Computed values

Ag5Pt3 [#166] by r²SCAN => mean atomic volume 16.3 Å^3/atom
ordered CdS0.4Te0.6 [#119] by GGA-PBEsol => mean atomic volume 30.1 Å^3/atom
WPtNi [P4/nmm] by GAM => mean atomic volume 14.2 Å^3/atom
GaO3Si [#162], applied [0001]–[11-20] shear of +2.25% by DSH => theoretical VBM–CBM gap 6.98 eV
F6MoSb [#148] by PBEsol0 (remark: doubtful: it relaxed to a cell whose proportions differ from the given one's by over 8%; without LO-TO splitting) => maximum zone-center phonon frequency (no LO-TO splitting) 599 cm-1
Ga3N7Sc4 [#160] by PET-OMat-S (machine-learned potential) (remark: without LO-TO splitting) => maximum zone-center phonon frequency (no LO-TO splitting) 652 cm-1
magnesium metagermanate [#155], cell parameters taken from MgSiO3 by GW (G0W0 from HSE06) => theoretical direct gap Eg,dir 7.585 eV; vs measured: unstrained MgGeO3 (Pbca): optical gap = 5.68 eV (polycrystal, 295 K, diffuse reflectance)
Mg4O5Sr [#12] by GGA-PBEsol => compression modulus 101 GPa
Al2AsGaP2 [#119] by mTASK => directionally averaged hole effective mass (harmonic mean) 0.311 m₀
AsBiPSbY4 [#10] by GGA-PBEsol => heat of formation -1.34 eV/atom
Al2RhTi [#99] by r²SCAN => density ρ 5.761 g/cm3, mean distance to the closest neighbouring atom 2.643 Å, a-axis lattice constant 3.123 Å, c lattice constant 6.051 Å, average distance from the Rh site to its 12 nearest neighbors 2.785 Å
AlIn3N2P2 [#35] by PET-OMAD-S (machine-learned potential) => heat of formation -0.17 eV/atom